Sc2Au6In [C2/m] by MACE-MPA-0 (machine-learned potential) -> mean atomic volume 19.1 Å³ per atom
WRu$_{12}$ [#204] by DFT (PBEsol) -> density of states within about 0.4 eV of the Fermi energy 1.115 states/eV per atom
kusachiite (copper bismuth oxide), Cl$_{\mathrm{O}}$ defect, 1 of 16 replaced by DFT (r2SCAN) (remark: not the ground state) -> unit cell dimension c 5.919 Å, mean dopant–nearest-neighbour distance 2.372 Å, ΔV$_{atom}$/V$_{atom}$ 5.408 %
LuVO3 [Pnma], (100) surface, 5.5 Å film by hybrid DFT (HSE06) -> net magnetization 0.40 Bohr magnetons per atom
NbVO$_5$ [#129] by DFT (r2SCAN) (remark: doubtful) -> m$_e$* 0.98 mₑ
CdZnTe2 [C2], Sb substituting for Te (next to 2 Cd and 2 Zn), 8.33% Sb by DFT (r2SCAN) -> a-axis length 6.275 Å, unit-cell edge length b 19.29 Å, unit cell dimension c 6.279 Å, mean dopant–neighbour distance over the 4 closest atoms 2.692 Å, ΔV$_{atom}$/V$_{atom}$ -0.332 %
NbTeI$_3$ [#13], isolated sheet, 2L by rev-vdW-DF2 -> E$_{vac}$ − E$_{CBM}$ 4.76 eV
BaCaGa6SiGe [Amm2] by PET-OMat-S (machine-learned potential) -> mean atomic volume 22.0 Å³ per atom
RbGeF$_2$Cl(010) [#11], thickness t = 9.0 Å by HISS -> calculated smallest direct gap 5.188 eV
InAlO$_2$ [#166], Ge$_{\mathrm{Al}}$ defect, 1 of 7 replaced by revTPSS (remark: doubtful: it includes the strain energy of another functional's geometry) -> energy of substitution 3.81 eV
Ti4Pt3NiGe4 [Amm2], neutral Ge vacancy (next to 4 Pt), 24-atom cell, from the pure elements by WC (remark: doubtful: it includes the strain energy of another functional's geometry) -> defect formation energy 3.82 eV
Sr$_2$PdAl [#160] by PET-OMat-S (machine-learned potential) (remark: without LO-TO splitting) -> top zone-centre optical mode 269 cm⁻¹
InAlSe2 [R3m], (11-20) surface, 5.6 Å film by hybrid DFT (HSE06) -> IP 5.33 eV
orthorhombic strontium stannate [#62] by DFT (PBEsol) -> calculated largest energy gap near the Fermi level 2.015 eV, calculated E$_{gap}$ (HOMO-LUMO) 2.015 eV; vs experiment: optical gap 4.1 eV (roughly, an indirect gap, at an unstated temperature)
Zr2TiVC4 [R3m], W substituting for V, 1 in 4 by r2SCAN+rVV10 -> density of states within about 0.4 eV of the Fermi energy 0.260 states/eV per atom
α-tellurium dioxide [#92] by DFT (PBEsol) -> ΔH$_f$ -1.12 eV/atom; vs experiment: formation enthalpy -322.7 kJ/mol (298.15 K)
CoOsF6 [R-3], Cr substituting for Co, 1 in 4 by DFT (PBEsol) (remark: doubtful: two programs disagree under PBEsol) -> energy of substitution -1.95 eV
rhombohedral BiAlO3 [R3c], Se substituting for Al, 1 in 8 by DFT (r2SCAN) -> a-axis length 5.425 Å, unit cell dimension c 13.62 Å, mean dopant–neighbour distance over the 6 closest atoms 2.055 Å, ΔV$_{atom}$/V$_{atom}$ 4.408 %
TiNi$_5$Si [#123], Co$_{\mathrm{Ni}}$ defect (12-fold site), 1 of 20 replaced by hybrid DFT (HSE06) -> energy of substitution 0.50 eV
KSrSb [#194] by DFT (PBEsol) -> calculated E$_{gap}$ 0.48 eV
BaIrO5 [P-1], (001) surface, 13.2 Å film by r2SCAN+D3(BJ) -> WF 4.85 eV
Pt$_5$InGe [#123], Ir$_{\mathrm{Pt}}$ defect (12-fold site), 1 of 20 replaced by SOGGA -> density of states within about 0.4 eV of the Fermi energy 0.559 states/eV per atom
Ca2Pt3PdSi4 [C222], neutral Pt interstitial, 30-atom cell, from the pure elements by MACE-MPA-0 (machine-learned potential) -> defect formation energy 0.65 eV
Hf$_3$Rh$_2$NiGa$_3$(10-10) [#189], thickness t = 6.1 Å by SOGGA (remark: doubtful) -> density of states within about 0.2 eV of the Fermi energy 0.993 states/eV per atom
B$_2$NP [#115] by TPSS -> calculated smallest direct gap 1.326 eV
Ba2SiGeTe6 [P1] by PET-OMAD-S (machine-learned potential) -> Hill shear modulus 7.35 GPa, polycrystalline Young's modulus (Hill) 19.04 GPa, maximum zone-centre vibrational frequency of the computational cell 359.1 cm⁻¹, ΔH$_{mix}$ relative to BaSiTe$_3$ (P-1) and BaGeTe$_3$ (P-1) 1.620 meV atom⁻¹, Poisson's ratio ν$_H$ in the Hill approximation 0.296, longitudinal wave speed c$_L$ in a polycrystal 2.172 km/s
Cr$_3$Fe [#166] by DFT (PBEsol) -> mean atomic volume 11.0 Å³ per atom
Mg2Cd2S3Te [Cmmm], neutral S vacancy (next to 4 Cd and 2 Mg), 32-atom cell by r2SCAN-L (remark: doubtful: the average over energy may be far from the value at the Fermi level itself, and can even change the other way) -> density of states within about 0.4 eV of the Fermi energy 0.035 states/eV per atom
Ga$_2$S$_3$ (gallium(III) sulfide) [#109] by DFT (r2SCAN) -> bulk modulus 34 GPa; vs experiment: Ga2S3 (Cc): bulk modulus 49 GPa (powder, high-pressure X-ray diffraction data of Lai et al.)
Al$_2$NP [#26], As$_{\mathrm{N}}$ defect, 1 of 16 replaced by DFT (r2SCAN) (remark: doubtful) -> energy of substitution 2.29 eV
La$_6$ZnIn(100) [#139], thickness t = 13.2 Å by hybrid DFT (HSE06) -> WF 2.97 eV
Ce$_5$Si$_3$ [#140], Ga$_{\mathrm{Si}}$ defect (10-fold site), 1 of 12 replaced by DFT (r2SCAN) (remark: doubtful: it includes the strain energy of another functional's geometry) -> energy of substitution 0.48 eV